Calculated properties

* Hf1 N8 Si5 in No. 82: GFN1-xTB (tight binding) (remark: without LO-TO splitting) highest zone-center phonon frequency 855 cm⁻¹
* Ni1 Pt1 Ru2 in No. 187: DFT-PBEsol (remark: without LO-TO splitting) highest zone-center phonon frequency 268 cm⁻¹
* RbAu in Pm-3m: DFT-r2SCAN (remark: without LO-TO splitting) highest zone-center phonon frequency 72 cm⁻¹
* cubic boron arsenide, biaxial ε_∥ = -0.5%, (001) plane: DFT-PBE (remark: without LO-TO splitting) highest zone-center phonon frequency 684 cm⁻¹ [experiment: unstrained BAs (zinc blende, F-43m): highest zone-centre phonon = 698 cm⁻¹ (single crystal, 294 K, Raman spectroscopy)]
* Mn3 Sc3 Sn2 in No. 187: MACE-MPA-0 (machine-learned potential) (remark: without LO-TO splitting) highest zone-center phonon frequency 197 cm⁻¹
* Ge1 Hf1 O8 Si2 in No. 119: DFT-PBEsol (remark: without LO-TO splitting) highest zone-center phonon frequency 1067 cm⁻¹
* rutile (titanium dioxide), biaxial ε_∥ = +1.5%, (100) plane: PET-MAD-S 1.6 (machine-learned potential) (remark: without LO-TO splitting) highest zone-center phonon frequency 770 cm⁻¹ [experiment: unstrained TiO2 (rutile, P42/mnm): highest zone-centre phonon = 826 cm⁻¹ (single crystal, B2g mode)]
* ZrGeSi2O8 in Imm2: MACE-MPA-0 (machine-learned potential) (remark: without LO-TO splitting) highest zone-center phonon frequency 887 cm⁻¹
* O2 Sr1 Ti1 in No. 160: MACE-MPA-0 (machine-learned potential) (remark: without LO-TO splitting) highest zone-center phonon frequency 477 cm⁻¹
* Cu1 O8 Sc1 W2 in No. 3: SevenNet-0 (machine-learned potential) (remark: without LO-TO splitting) highest zone-center phonon frequency 794 cm⁻¹
* Pb1 S5 Sn4 in No. 139: DFT-PBEsol (remark: without LO-TO splitting) highest zone-center phonon frequency 219 cm⁻¹
* LiCaAlF6 in P312: PET-MAD-S 1.6 (machine-learned potential) (remark: without LO-TO splitting) highest zone-center phonon frequency 577 cm⁻¹
* Bi2 Se1 Te1 in No. 156: PET-OMAD-S+D3(BJ) (machine-learned potential) (remark: without LO-TO splitting) highest zone-center phonon frequency 160 cm⁻¹
* Cd2 Se1 Te1 in No. 115, biaxial ε_∥ = -4.5%, (001) plane: bond-order (force field) (remark: without LO-TO splitting) highest zone-center phonon frequency 229 cm⁻¹
* Li8 O6 Ti1 in No. 148: DFT-PBEsol (remark: without LO-TO splitting) highest zone-center phonon frequency 656 cm⁻¹
* Ba1 Hg1 in No. 221, biaxial ε_∥ = +1%, (001) plane: PET-OMat-S (machine-learned potential) (remark: without LO-TO splitting) highest zone-center phonon frequency 61 cm⁻¹
* P4 Si3 in No. 220: PET-OMAD-S (machine-learned potential) (remark: without LO-TO splitting) highest zone-center phonon frequency 504 cm⁻¹ [experiment: P4 Si3 (P-43m): highest zone-centre phonon = 494 cm⁻¹ (nanostructure, infrared absorption)]
* cubic barium fluoride: DFT-PBE (remark: without LO-TO splitting) highest zone-center phonon frequency 231 cm⁻¹ [experiment: highest zone-centre phonon = 240.9 cm⁻¹ (fluorite, single crystal, 300 K, Raman spectroscopy)]
* GeSi3 in R3m, +1% biaxial strain in the (0001) plane: DFT-PBEsol (remark: without LO-TO splitting) highest zone-center phonon frequency 480 cm⁻¹ [experiment: Si0.75Ge0.25 (diamond-type random alloy, Fd-3m): highest zone-centre phonon = 502 cm⁻¹ (film, 300 K, Raman scattering)]
* hexagonal diamond silicon in No. 194, +2.4% [1-100] uniaxial strain: DFT-PBEsol (remark: without LO-TO splitting) highest zone-center phonon frequency 499 cm⁻¹ [experiment: unstrained Si (4-layer polytype, P63/mmc): highest zone-centre phonon = 516 cm⁻¹ (powder, Raman at room temperature)]
* BaAg2O2 in P-3m1: DFT-PBE (remark: without LO-TO splitting) highest zone-center phonon frequency 320 cm⁻¹
* As1 B2 In2 N3 in No. 25: rVV10 (remark: without LO-TO splitting) highest zone-center phonon frequency 933 cm⁻¹
* Al3 Ga1 N4 in No. 115, at 10 GPa: DFT-PBEsol (remark: without LO-TO splitting) highest zone-center phonon frequency 854 cm⁻¹
* GaVO4 (gallium vanadate) in No. 65: PET-OMat-S (machine-learned potential) (remark: without LO-TO splitting) highest zone-center phonon frequency 767 cm⁻¹